Q: What does DFT (r2SCAN) give for Y11Al20CrO48 (space group F222)?
A: The volume per atom is 10.7 A^3/atom.

Q: What does DFT (r2SCAN) give for NiAu3 (space group P4/mmm)?
A: The volume per atom is 15.7 A^3/atom.

Q: What does r2SCAN+rVV10 give for Tb5SiTe4 (space group I4/m)?
A: The volume per atom is 28.3 A^3/atom.

Q: What does r2SCAN+rVV10 give for Pd5Bi2 (space group C2/m)?
A: The volume per atom is 17.8 A^3/atom.

Q: What does r2SCAN+U give for K6Co2O7 (space group P2_1/c)?
A: The volume per atom is 18.1 A^3/atom.

Q: What does DFT (r2SCAN) give for La2NiRuO6 (space group P2_1/c)?
A: The volume per atom is 12.3 A^3/atom.
When it is measured, the volume is 12.25 Å³/atom (diffraction).

Task: estimate the rev-vdW-DF2 result for DyHCl2 (space group P6_3/mmc).
Answer: volume per atom 19.4 A^3/atom

Task: estimate the DFT (r2SCAN) result for NaEuHg6 (space group P-6m2).
Answer: volume per atom 25.3 A^3/atom

Q: What does DFT (r2SCAN) give for Ba2AsO3N (space group Pnma)?
A: The volume per atom is 17.3 A^3/atom.

Q: What does r2SCAN+U give for Ba3Ti3O8 (space group P-1)?
A: The volume per atom is 14.2 A^3/atom.

Task: estimate the hybrid DFT (HSE06) result for MgZnGe2P4 (space group I-4).
Answer: volume per atom 21.1 A^3/atom

Task: estimate the r2SCAN+rVV10 result for Ba2SrIrO6 (space group C2/m).
Answer: volume per atom 15.5 A^3/atom
Measurements on Ba2SrIrO6 (R-3m) find a volume of 15.63 Å³/atom (298 K, diffraction).

Q: What does DFT (r2SCAN) give for Fe5Al3B2 (space group P4/mbm)?
A: The volume per atom is 10.7 A^3/atom.

Task: estimate the DFT (r2SCAN) result for MgPd8H6 (space group P-1).
Answer: volume per atom 10.3 A^3/atom

Q: What does r2SCAN+U give for Li3FeO3 (space group Pnma)?
A: The volume per atom is 9.9 A^3/atom.

Task: estimate the DFT (r2SCAN) result for U5O4S5 (space group I4/mmm).
Answer: volume per atom 18.6 A^3/atom

Task: estimate the revTPSS result for HoCoSi (space group P4/nmm).
Answer: volume per atom 16.6 A^3/atom

Task: estimate the DFT (r2SCAN) result for MnFe2B4 (space group Immm).
Answer: volume per atom 7.9 A^3/atom

Task: estimate the r2SCAN+rVV10 result for AgGa5O8 (space group F-43m).
Answer: volume per atom 10.8 A^3/atom

Q: What does DFT (r2SCAN) give for hexagonal antiperovskite Ba3SbN (space group P6_3/mmc)?
A: The volume per atom is 33.4 A^3/atom.

Task: estimate the r2SCAN+rVV10 result for AgAl31Sb8As24 (space group R3m).
Answer: volume per atom 24.3 A^3/atom

Q: What does DFT (r2SCAN) give for Sr9Ca17SnO27 (space group R3m)?
A: The volume per atom is 15.0 A^3/atom.

Task: estimate the DFT (r2SCAN) result for Ti3Zn2In2 (space group Cmmm).
Answer: volume per atom 17.3 A^3/atom

Task: estimate the DFT (LDA) result for HfZr2N (space group Cmc21).
Answer: volume per atom 16.9 A^3/atom